Calculated properties

At the GGA-PBE level, Na<sub>2</sub>PtO<sub>2</sub> (Immm, #71) (-1.2% biaxial strain in the (001) plane) shows an atomic volume of 14 Å³/atom. When unstrained Na2PtO2 (Immm) is measured, the volume is 13.71 Å³/atom (diffraction).

According to r²SCAN, spinel Y2CdS4 (Fd-3m) (at 1.5 GPa) has an atomic volume of 25 Å³/atom.

According to LDA, Mg2CdZnTe4 (R3m) has an atomic volume of 32 Å³/atom.

At the MACE-MPA-0 (machine-learned potential) level, hafnium titanate (HfTiO<sub>4</sub>) (Pc, #7) shows an atomic volume of 11 Å³/atom.

At the PET-MAD-S 1.6 (machine-learned potential) level, PbSnTe2 (Pmm2) shows an atomic volume of 34 Å³/atom.

At the GFN1-xTB (tight binding) level, Ge<sub>3</sub>C (P3m1, #156) shows an atomic volume of 19 Å³/atom.

According to GGA-PBE, PbFCl (P63/mmc) (-1% uniaxial strain along [0001]) has an atomic volume of 22 Å³/atom. As measured, unstrained PbFCl (P4/nmm) has a volume of 20.31 Å³/atom (diffraction).

According to GGA-PBE, Cr<sub>5</sub>Tl<sub>2</sub>Sn (F222, #22) has an atomic volume of 18 Å³/atom.

According to PET-OMat-S (machine-learned potential), SrCoCO<sub>2</sub> (P4/mmm, #123) has an atomic volume of 12 Å³/atom.

According to GGA-PBE, PtPdNi<sub>2</sub> (R3m, #160) has an atomic volume of 13 Å³/atom.

At the SevenNet-l3i5 (machine-learned potential) level, NiMn (R-3m, #166) shows an atomic volume of 11 Å³/atom. In experiments on NiMn (P4/mmm), the volume is 11.89 Å³/atom (diffraction).

At the PET-OMat-S (machine-learned potential) level, Ag<sub>2</sub>CuSn (P3m1, #156) shows an atomic volume of 19 Å³/atom.

At the GGA-PBE level, TiVO3 (R3c) (-1% biaxial strain in the (10-10) plane) shows an atomic volume of 10 Å³/atom.

At the GGA-PBEsol level, HfCoNiSi<sub>2</sub> (I-4m2, #119) (-0.75% biaxial strain in the (100) plane) shows an atomic volume of 13 Å³/atom.

According to GGA-PBE, MgZn<sub>3</sub>O<sub>4</sub> (P3m1, #156) (+1% biaxial strain in the (0001) plane) has an atomic volume of 12 Å³/atom.

According to SevenNet-l3i5 (machine-learned potential), strontium aluminum niobate (Sr<sub>2</sub>AlNbO<sub>6</sub>) (P4/mmm, #123) (-2% biaxial strain in the (100) plane) has an atomic volume of 12 Å³/atom.